Calculated properties

[Stillinger-Weber (force field)] zinc-blende CdS in F-43m, at 2 GPa: volume = 24.1 Å³/atom; vs measured: CdS (F-43m) at ambient pressure: volume = 24.81 Å³/atom (diffraction)
[DFT (PBEsol)] ordered Sc0.6In0.2Al0.2N in Cm, No. 8: volume = 11.0 Å³/atom
[MS2] α-Li3AlH6, uniaxially strained by +3% along [0001]: volume = 8.7 Å³/atom; vs measured: unstrained Li3AlH6 (R-3): volume = 8.94 Å³/atom (diffraction)
[optB88-vdW] Sc2GaAlS6 in Cm: mean electron effective mass = 0.40 m_e
[PET-OMat-S+D3(BJ) (machine-learned potential)] ordered MoS0.5Se1.5 in P-6m2, No. 187: formation energy = -0.76 eV/atom
[LAK] delta′-NbN, uniaxially strained by +1.6% along [1-100]: computed band gap = 0.00 eV; vs measured: unstrained NbN (δ, cubic, Fm-3m): band gap = 0 eV (a metal, no gap)
[r2SCAN meta-GGA] CaFe2B2O6 in I4/mcm, No. 140: largest spin moment on one atom = 3.650 μB
[DFT (PBEsol)] InGa3Al2P6 in P-4m2, No. 115, biaxial ε_∥ = -2%, (110) plane (remark: without LO-TO splitting): highest zone-center phonon frequency = 462 cm-1
[SevenNet-l3i5 (machine-learned potential)] ordered Hf0.5Ti0.5C in Pmmn, No. 59: bulk modulus = 241 GPa
[HSE06 hybrid DFT] ordered W0.5Mo0.5Se0.5Te1.5 in P3m1, No. 156: computed band gap = 1.08 eV
[r2SCAN meta-GGA] TaIrCo2 in P4/mmm, No. 123: volume = 12.9 Å³/atom
[DFT (PBEsol)] BaCuGaP2 in I-4m2, No. 119, uniaxially strained by +0.5% along [100]: volume = 19.8 Å³/atom
[DFT (PBE)] FePt3Pd2 in Pmmm, No. 47, lattice parameters set to FePt3Ni2 values: largest spin moment on one atom = 2.899 μB
[DFT (PBE)] InSbSTe2, sheet, lattice parameters set to BiSbSTe2 values (remark: without LO-TO splitting): highest zone-center phonon frequency = 212 cm-1
[DFT (PBEsol)] GaBNSb in R3m, No. 160, pressure: 6 GPa: change in volume = -4.849 %
[RPBE] otavite (CdCO3) in R-3c, +3% biaxial strain in the (0001) plane: computed smallest direct gap = 3.233 eV
[DFT (PBEsol)] TiC in Fm-3m, on the lattice of HfC: density of states within about 0.2 eV of the Fermi level = 0.176 states/eV per atom, mean Fermi velocity = 5.328 10⁵ m/s
[Stillinger-Weber (force field)] CdTe in P6422, No. 181, uniaxially strained by -1% along [0001]: energy relative to the unstrained cell = 0.257 meV/atom, uniaxial stress, positive in tension = -0.249 GPa
[r2SCAN meta-GGA] zincblende Sn0.5Ge0.5: volume = 28.6 Å³/atom
[HSE06@PBE] Li5PS4Cl2 in Amm2, No. 38, biaxial ε_∥ = +0.5%, (001) plane: computed smallest direct gap = 4.018 eV
[PBEsol+U] MgH2O2, sheet: electron affinity = 1.13 eV
[HSEsol] ordered Sc0.75In0.25N in Cmmm, No. 65: computed band gap = 1.81 eV
[vdW-DF-C09] Ti3NbCo12 in Cmmm, No. 65: computed band gap = 0.00 eV
[DFT (PBEsol)] HfNbN2 in P4/mmm, No. 123, lattice parameters set to HfZrN2 values: mean distance to the nearest neighbour = 2.225 Å, mean distance from the Nb site to its 6 nearest neighbours = 2.254 Å